First-principles data

When triclinic BaPd(IO3)4 (space group P1) is calculated with revTPSS, the cell volume per atom is 17 Å^3/atom. In the lab, it shows a volume of 16.60 Å³/atom (293 K, diffraction).
When kesterite Cu2ZnGeS4 is calculated with DFT-PBEsol, the cell volume per atom is 18 Å^3/atom.
When Zr2Ag (space group I4/mmm) is calculated with r²SCAN0, the cell volume per atom is 21 Å^3/atom. In the lab, it shows a volume of 21.08 Å³/atom (diffraction).
When VAu2 (space group Cmcm) is calculated with HSE06+D3, the cell volume per atom is 16 Å^3/atom. In the lab, VAu2 (Cmcm) shows a volume of 15.93 Å³/atom (diffraction).
We ran rVV10 on monoclinic KInSe2 (space group C2/c) (remark: it relaxed far from the starting structure) and found that its cell volume per atom is 32 Å^3/atom. Experimentally, it has a volume of 31.17 Å³/atom (diffraction).
We ran DFT-r2SCAN on B2 CoAl and found that its cell volume per atom is 11 Å^3/atom.
When LiH (space group Fm-3m) is calculated with revPBE+D3, the cell volume per atom is 7 Å^3/atom. In the lab, LiH (Fm-3m) shows a volume of 8.16 Å³/atom (diffraction).
When cubic CsSnCl3 (space group Pm-3m) is calculated with r²SCAN+rVV10, the cell volume per atom is 34 Å^3/atom. In experiments on it, the volume is 33.35 Å³/atom (diffraction).
We ran r²SCAN+D4 on chalcocyanite (CuSO4) and found that its cell volume per atom is 11 Å^3/atom. In experiments on it, the volume is 11.27 Å³/atom (100 K, diffraction).
When FeSi-type OsSi (space group P213) is calculated with DFT-PBEsol, the cell volume per atom is 13 Å^3/atom. Experimentally, OsSi (P213) has a volume of 13.22 Å³/atom (diffraction).
We ran rVV10 on cubanite (CuFe2S3) (space group Pnma) and found that its cell volume per atom is 18 Å^3/atom. When it is measured, the volume is 18.68 Å³/atom (diffraction).
We ran AM05 on Ni3Sn4 (space group C2/m) and found that its cell volume per atom is 17 Å^3/atom. Experiment gives it a volume of 17.86 Å³/atom (diffraction).